Computed values

r2SCAN gives CsIr2As2 [I4/mmm, no. 139] a ΔE_f of -0.57 eV/atom.

r2SCAN gives LiAlF4 [I-4m2, no. 119] a ΔE_f of -3.63 eV/atom.

r²SCAN+rVV10 predicts that NaBaV3O9 [P-6c2, no. 188] has a ΔE_f of -2.68 eV/atom.

r²SCAN+rVV10 predicts that LaTe2 [P4/nmm] has a ΔE_f of -1.64 eV/atom.

r²SCAN+rVV10 predicts that SrRhN [P42/mmc, no. 131] has a ΔE_f of -0.68 eV/atom.

r2SCAN gives AuGa2Al3 [P4/nmm, no. 129] (without spin polarization) a ΔE_f of -0.15 eV/atom.

r²SCAN+rVV10 gives InI2Cl [Cmcm, no. 63] a ΔE_f of -0.78 eV/atom.

PBEsol gives Li3Ru2CuSi2 [P-4m2, no. 115] a ΔE_f of -0.41 eV/atom.

r2SCAN predicts that Li2PtH3 [Immm, no. 71] has a ΔE_f of -0.49 eV/atom.

r²SCAN+D4 predicts that GeO(SO4) [C2/c, no. 15] has a ΔE_f of -1.50 eV/atom.

r2SCAN gives CaCdO2 [R-3m] a ΔE_f of -2.25 eV/atom.

r²SCAN+rVV10 gives CsInS2 [C2/c, no. 15] a ΔE_f of -1.21 eV/atom.

r2SCAN predicts that Sc4Se5 [I4/m, no. 87] has a ΔE_f of -1.94 eV/atom.

r2SCAN predicts that YReB2 [Pnma, no. 62] has a ΔE_f of -0.58 eV/atom.

r2SCAN gives alpha-OsP4 a ΔE_f of -0.45 eV/atom.

r2SCAN predicts that NbBe12 [I4/mmm, no. 139] has a ΔE_f of -0.16 eV/atom. Experimentally, it has a formation enthalpy of -29.8 kcal/mol (298 K).

r2SCAN gives La3Lu2Ge3 [P63/mcm, no. 193] a ΔE_f of -0.79 eV/atom.

r2SCAN predicts that MgCdSn2P4 [P2221, no. 17] has a ΔE_f of -0.30 eV/atom.

r2SCAN predicts that ScCuSn [P63mc, no. 186] has a ΔE_f of -0.59 eV/atom.

PBE predicts that YNi [Cmcm, no. 63] has a ΔE_f of -0.44 eV/atom.

r²SCAN+rVV10 predicts that S3O8 [P1, no. 1] has a ΔE_f of -1.12 eV/atom.

r²SCAN+rVV10 gives LiSr2AgH6 [Fm-3m, no. 225] a ΔE_f of -0.44 eV/atom.

r²SCAN+U predicts that SrNiO2 [Cmcm, no. 63] has a ΔE_f of -2.01 eV/atom.

r2SCAN predicts that BaAl2S4 [Cccm, no. 66] has a ΔE_f of -1.74 eV/atom.

HSE06 predicts that Ba3SiO [P63/mmc, no. 194] has a ΔE_f of -1.21 eV/atom.

r2SCAN predicts that BaI2 [P-62m] has a ΔE_f of -2.09 eV/atom. Experimentally, BaI2 (PbCl2 type, Pnma) has a formation enthalpy of -605 kJ/mol, or -2.09 eV/atom.

r2SCAN gives OsBeSi [P4/nmm] a ΔE_f of -0.34 eV/atom.

r2SCAN gives CaLuPd2 [Fm-3m, no. 225] a ΔE_f of -0.78 eV/atom.

r²SCAN+rVV10 predicts that Tl2O [R-3m, no. 166] has a ΔE_f of -0.68 eV/atom. Experimentally, it has a formation enthalpy of -179 kJ/mol.

r2SCAN gives NaYTiO4 [Pnma, no. 62] a ΔE_f of -3.23 eV/atom.

r²SCAN+rVV10 gives SrGa3 [Cmcm, no. 63] a ΔE_f of -0.53 eV/atom.

r2SCAN gives LaNi2Rh2Ge [Cmmm, no. 65] a ΔE_f of -0.59 eV/atom.